Simulation summary

Within r2SCAN, CdIrF6 (R-3) is found to have an E_form of -2.0 eV/atom.
Within r2SCAN, Ce2RhPt4Si3 (P4/nmm) is found to have an E_form of -1.1 eV/atom.
Ba2Cd3Al (P63/mmc) was studied in r2SCAN+rVV10, where its ρ equals 6.25 g/cm^3, its energy relative to the most stable decomposition products equals 31 meV per atom, its cohesive energy per atom equals 2.35 eV/atom and its N(EF) equals 0.56 per eV per atom.
LiMoN2 (R3m) was studied in r2SCAN+rVV10, where its computed bandgap energy equals 0.0 eV.
VMoF6 (R3) was studied in r2SCAN+U, where its maximum magnetic moment on an individual atom equals 1.76 Bohr magnetons, its magnetization equals 0.00 T and its FM stabilisation energy against the most favourable competing order equals -10 meV per magnetic atom.
Within PBE, CsZnP (P63/mmc) is found to have a ρ of 4.37 g/cm^3, an energy relative to the most stable decomposition products of -58 meV per atom and a cohesive energy per atom of 2.18 eV/atom.
Within r2SCAN+rVV10, Pr2InSb4 (P-4m2) is found to have an E_form of -0.9 eV/atom.
Within r2SCAN, KMg2Au3 (P6/mmm) is found to have an E_form of -0.4 eV/atom.
SrGaSiH (P-3m1) was studied in r2SCAN, where its E_form equals -0.5 eV/atom.
Within HSE06, K2NaCuH6 (I4/mmm) is found to have a computed minimum direct band gap of 2.43 eV.
Within r2SCAN+rVV10, NaBaSb (P63/mmc) is found to have a magnetic moment of 0.0 μB per atom.
Mn2SnO4 (Cmmm) was studied in r2SCAN+U, where its cell volume per atom equals 13 Å³ per atom.
NaTiSi2O6 pyroxene (C2/c) was studied in r2SCAN (remark: the magnetic order is undecided), where its maximum magnetic moment on an individual atom equals 0.69 Bohr magnetons, its magnetization equals 0.11 T and its FM stabilisation energy against the most favourable competing order equals 0.0 meV per magnetic atom.
Rb2C2O4 (Cmmm) was studied in r2SCAN, where its cell volume per atom equals 16 Å³ per atom. When Rb2C2O4 (Pbam) is measured, the volume is 16.09 Å³/atom (diffraction).
Within r2SCAN, MgMnAu2 (Fm-3m) is found to have a maximum magnetic moment on an individual atom of 4.23 Bohr magnetons, a magnetization of 0.74 T, an abs(P(EF)) of 26 % and a FM stabilisation energy against the most favourable competing order of 14 meV per magnetic atom.
Gd2YO3Cl3 (Pmmn) was studied in PBE, where its cell volume per atom equals 18 Å³ per atom.